According to DFT (r2SCAN), rhombohedral Au2 P1 Se1 (space group R3̄m) has an E_f of 0.13 eV per atom.
At the rev-vdW-DF2 level, rhombohedral As2 S2 Se1 (space group R3̄m) (remark: doubtful) shows a reciprocal of the direction-averaged inverse hole effective mass of 0.360 m_e.
According to DFT (PBEsol), AgCdPS4 (space group I-4) has an atomic volume of 23.4 Å³/atom.
According to rVV10, CO2 (space group P42/mnm) (at 0.5 GPa) has a frequency of the lowest Γ-point optical mode (negative values denote imaginary frequencies) of 109.8 cm-1.
According to PET-OMat-S (machine-learned potential), tetragonal Cr5 Re2 (space group I4/mmm) has a bulk modulus of 254 GPa.
According to DFT (PBEsol), orthorhombic Al1 Co2 Ti2 (space group Immm) has a calculated band gap E_g of 0.00 eV.
According to DFT (r2SCAN), hexagonal Pt1 Si1 Zr1 (space group P6̄2m) has an E_f of -1.18 eV per atom.
At the DFT (PBEsol) level, TiRuRhB (space group F-43m) shows a frequency of the lowest Γ-point optical mode (negative values denote imaginary frequencies) of 138.9 cm-1.
At the DFT (r2SCAN) level, HfZrCoSi2 (space group C2/m) shows an atomic volume of 15.6 Å³/atom.
According to DFT (PBEsol), tetragonal Cu1 F2 Sn2 Te2 (space group P4̄m2) has an atomic volume of 21.1 Å³/atom.
At the rSCAN level, trigonal La1 P2 Pt2 Sr1 (space group P3̄m1) (ε_biax = +2% in the (0001) plane) shows a calculated band gap E_g of 0.00 eV.
According to MACE-MPA-0 (machine-learned potential), Ir4Rh5Ni (space group P4/mmm) (-0.5% uniaxial strain along [001]) has an atomic volume of 13.9 Å³/atom.
At the MACE-MPA-0 (machine-learned potential) level, RuAg2Cu3 (space group P3m1) shows an atomic volume of 14.4 Å³/atom.
At the PET-OMat-S (machine-learned potential) level, rhombohedral Au3 Br1 Se3 Te1 (space group R3m) shows a frequency of the lowest Γ-point optical mode (negative values denote imaginary frequencies) of 22.39 cm-1.
According to PET-OMat-S (machine-learned potential), cubic Ga3 Pu1 (space group Pm3̄m) has a Hill shear modulus of 39.89 GPa, a Young's modulus (Voigt–Reuss–Hill average) of 99.10 GPa, a max. Γ phonon freq. (computed cell) of 170.3 cm-1, a ν_VRH of 0.242, a polycrystalline longitudinal sound velocity of 3.494 km/s and a v_t (polycrystal) of 2.039 km/s.
At the DFT (r2SCAN) level, orthorhombic B1 In4 P4 Sb1 (space group Imm2) shows a D_calc of 4.931 g/cm³, an average nearest-neighbor distance of 2.456 Å, an a-axis length of 3.962 Å, a b-axis lattice constant of 4.078 Å, a unit-cell parameter c of 29.83 Å and a mean distance d_avg of the 4 nearest atoms from the B site of 2.222 Å.
According to DFT (PBEsol), rhombohedral Na2 O6 Se1 Zr1 (space group R3̄) has a bulk modulus of 149 GPa.
At the DFT (PBEsol) level, monoclinic Ni1 Si3 V1 (space group P2/m) (same cell size and shape as HfNiSi₃) shows a DOS near E_F (about ±0.2 eV) of 0.578 states/eV per atom, a spin polarization near E_F of 56.92 % and a maximum local spin moment of 1.350 μ_B.
At the DFT (r2SCAN) level, trigonal Ga2 In2 P1 Sb3 (space group P3m1) (ε_biax = -1.6% in the (0001) plane) shows an a-axis length of 4.291 Å, a unit-cell parameter c of 14.57 Å, a D_calc of 5.469 g/cm³, an average nearest-neighbor distance of 2.635 Å, a shortest P–neighbor distance in the first coordination shell of 2.557 Å and a largest P–ligand distance in the first coordination shell of 2.560 Å.
At the r2SCAN+D3(BJ) level, trigonal S5 Se3 Sn2 Ti2 (space group P3m1) shows a calculated band gap E_g of 0.30 eV.
According to DFT (LDA), monoclinic Ag1 Au2 Pd4 (space group C2) (ordered Imm2 structure) (remark: doubtful: it includes the strain energy of another functional's geometry) has an energy relative to the ordered C2/c structure of 5.131 meV atom⁻¹.
At the MS0 level, V5CoSi2 (space group P-4m2) shows a DOS near E_F (about ±0.2 eV) of 0.697 states/eV per atom.
According to r2SCAN+D3(BJ), triclinic C₁₆H₁₁ClO (space group P1) (+2.25% uniaxial deformation along [010]) (remark: doubtful) has a CBM effective mass of 6.03 m_e.
In the lab, unstrained Ni0.5Pt0.5 (alloy, Fm-3m) shows an ordered moment of 0.28 μB (for Ni, magnetic diffuse neutron scattering). According to DFT (r2SCAN), NiPt (space group Amm2) (+1% uniaxial strain along [001]) has a DOS near E_F (about ±0.2 eV) of 1.054 states/eV per atom, a spin polarization near E_F of -71.38 %, a maximum local spin moment of 0.976 μ_B, a strain energy E_s of 0.451 meV atom⁻¹ and a stress along the uniaxial loading direction (positive for tension) of 1.471 GPa.